Q: What does DFT (PBE) give for Ge2Si [#225]?
A: The atomic volume is 20.1 Å³/atom.

Task: estimate the GFN1-xTB (tight binding) result for Ge5Si2C [#156] ((0001)-plane biaxial strain: +0.5%).
Answer: atomic volume 21.0 Å³/atom

Task: estimate the MACE-MPA-0 (machine-learned potential) result for Sc2RuBiO6 [#146] ((0001)-plane biaxial strain: +1.5%).
Answer: atomic volume 13.0 Å³/atom

Task: estimate the PET-OMAD-S (machine-learned potential) result for mullite-type Bi2Al4O9.
Answer: atomic volume 11.9 Å³/atom
Measurements on it find a volume of 11.87 Å³/atom (diffraction).

Q: What does DFT (r2SCAN) give for TiSi2O6 [#5] ((100)-plane biaxial strain: +1%)?
A: The atomic volume is 14.5 Å³/atom.

Task: estimate the DFT (PBEsol) result for D022 titanium trialuminide (under 1.5 GPa).
Answer: atomic volume 15.4 Å³/atom

Task: estimate the PET-OMat-S (machine-learned potential) result for Fe6CuSn4 [#166] (under 20 GPa).
Answer: atomic volume 13.5 Å³/atom

Task: estimate the DFT (LDA) result for Sn4Ge2Se3Te3 [#10] (under 4 GPa).
Answer: atomic volume 24.9 Å³/atom